First-principles data

We ran PET-MAD-S 1.6 (machine-learned potential) on ordered Cs0.5Rb0.5LiS (P4mm, #99) and found that its GH is 14.47 GPa, its polycrystalline Young's modulus (Hill) is 35.68 GPa, its C11 is 47.38 GPa, its C12 is 11.61 GPa, its C13 is 14.71 GPa and its C33 is 28.03 GPa.
When Lu2MgO4 (Cmce, #64) is calculated with DFT (PBEsol) (remark: without LO-TO splitting), the highest-frequency Γ mode without LO–TO splitting is 699 cm^-1.
We ran DFT (r2SCAN) on MnP-type PtGe (Pnma) (+3% biaxial strain in the (001) plane) (remark: without LO-TO splitting) and found that its highest-frequency Γ mode without LO–TO splitting is 242 cm^-1.
When SnRuCa (P4/nmm, #129) is calculated with DFT (PBEsol) (remark: without LO-TO splitting), the highest-frequency Γ mode without LO–TO splitting is 223 cm^-1.
When ordered LiIn0.5Ga0.5Se2 (I-4, #82) (+2% uniaxial strain along [001]) is calculated with DFT (r2SCAN), the mean atomic volume is 24.9 Å³ per atom.
We ran r2SCAN+SOC on In5B2Sb3As4 (R3m, #160) and found that its calculated VBM–CBM gap is 0.00 eV.
As measured, In2Pt (Fm-3m) has a volume of 21.37 Å³/atom (diffraction). We ran SCAN on fluorite-type In2Pt and found that its mean atomic volume is 21.2 Å³ per atom.
We ran r2SCAN+rVV10 on GaScSb2Te6 (R3m, #160) and found that its E_form is -0.45 eV/atom.
When Al2CuIrW2 (F222, #22) is calculated with r2SCAN+SOC, the E_form is -0.11 eV/atom.
When Al3Ga2ZnMg3 (P-62m, #189) is calculated with hybrid DFT (HSE06) (remark: without LO-TO splitting), the highest-frequency Γ mode without LO–TO splitting is 279 cm^-1.
When Zr2NbCN2 (I4mm, #107) is calculated with DFT (r2SCAN), the N(E) within ~0.2 eV of EF is 0.311 states/eV per atom, the ħω_p (directional average) is 6.504 eV, the in-plane Drude plasma frequency is 7.550 eV, the c-axis Drude plasma frequency is 3.592 eV, the directionally averaged resistivity–mean free path product is 9.249 10⁻¹⁶ Ω m² and the ab-plane ρ × λ is 7.086 10⁻¹⁶ Ω m².
When SnCaSr (F-43m, #216) is calculated with DFT (r2SCAN), the E_form is -0.74 eV/atom.
When SnCdK2O4 (I-4, #82) is calculated with DFT (r2SCAN), the min. optical phonon freq. at Γ (imag. as negative) is 85.70 cm^-1, the average ε∞ is 3.265, the static refractive index n(0) averaged over directions is 1.807 and the double refraction (ne − no) is -0.025.
When ordered Ge0.25Sn0.5Si0.25 (Cm, #8) is calculated with r2SCAN+rVV10 (remark: doubtful: it includes the strain energy of another functional's geometry), the E_form is 0.21 eV/atom.
When HgAl2Se2 (R-3m) is calculated with hybrid DFT (HSE06), the density is 4.589 g/cm3, the mean nearest-neighbour (NN) spacing is 2.709 angstrom, the unit-cell edge length a is 3.752 angstrom, the unit-cell parameter c is 36.73 angstrom and the average distance from the Al site to its 4 nearest neighbors is 2.478 angstrom.
When ordered Hg0.25Zn0.75S0.5Se0.5 (P3m1, #156) is calculated with PET-OMAD-S (machine-learned potential), the GH is 24.60 GPa, the polycrystalline Young's modulus (Hill) is 65.41 GPa, the C11 is 95.96 GPa, the C12 is 49.14 GPa, the C13 is 41.56 GPa and the C33 is 119.1 GPa.